DFT results

Compound & Symmetry & Theory & Result & measured \\
\hline
Th7Co3 & P63mc & DFT (LDA) & atomic volume 23.6 Å³ per atom & volume = 25.82 Å³/atom (diffraction) \\
CaGa2N2 & P63/mmc & DFT (r2SCAN) & formation energy from the elements -0.77 eV per atom & - \\